Experiment gives Ir (Fm-3m) a volume of 14.15 Å³/atom (diffraction).
Q: What does revTPSS give for Ir in Im-3m?
A: The volume is 14.6 Å³ per atom.

Task: estimate the PET-OMAD-S (machine-learned potential) result for intermetallic In2AgZn in Fm-3m.
Answer: volume 20.2 Å³ per atom

Q: What does GFN1-xTB (tight binding) give for the hafnium titanium nitride HfTi3N4 in Cmmm?
A: The volume is 9.3 Å³ per atom.

Q: What does rev-vdW-DF2 give for Li2HCl in R-3m?
A: The volume is 13.2 Å³ per atom.

Measurements on unstrained Cu2HgSnSe4 (I-42m) find a volume of 24.25 Å³/atom (diffraction).
Task: estimate the PBEsol+D3(BJ) result for kesterite-type Cu2HgSnSe4 (-1% biaxial strain in the (001) plane).
Answer: volume 24.1 Å³ per atom

Q: What does DFT (PBEsol) give for Fe3CoPdNi in P4mm?
A: The volume is 11.7 Å³ per atom.

Q: What does DFT (PBEsol) give for In2TeP in P4mm (at 1 GPa)?
A: The volume is 25.1 Å³ per atom.

Task: estimate the CHGNet 0.3.0 (machine-learned potential) result for WTiO4 in P-421m (+3% biaxial strain in the (001) plane) (remark: doubtful: it relaxed to a cell whose proportions differ from the given one's by over 8%).
Answer: volume 11.9 Å³ per atom

When MnTe (P63/mmc) at ambient pressure is measured, the volume is 24.89 Å³/atom (diffraction).
Task: estimate the DFT (LDA) result for MnTe in P63/mmc (at 6 GPa).
Answer: volume 19.3 Å³ per atom

Task: estimate the WC result for the zirconium tungsten nitride ZrW2N3 in Immm.
Answer: volume 10.7 Å³ per atom

Experiment gives BaPbO3 (C2/m) a volume of 15.47 Å³/atom (diffraction).
Task: estimate the DFT (PBEsol) result for tetragonal BaPbO3 in I4/mcm.
Answer: volume 15.6 Å³ per atom

Measurements on unstrained MoN (P63mc) find a volume of 10.01 Å³/atom (diffraction).
Q: What does DFT (PBE) give for δ2-MoN (-3% uniaxial strain along [0001])?
A: The volume is 9.9 Å³ per atom.

Q: What does optB88-vdW give for SnGeS2Se2 in P3m1?
A: The volume is 23.8 Å³ per atom.

Q: What does DFT (LDA) give for intermetallic Na2Hg in I4/mcm?
A: The volume is 25.3 Å³ per atom.

Task: estimate the DFT (PBEsol) result for In7NP3As3 in Imm2.
Answer: volume 24.8 Å³ per atom

Q: What does DFT (PBEsol) give for the mercury beryllium sulfide HgBeS2 in P4/mmm?
A: The volume is 17.2 Å³ per atom.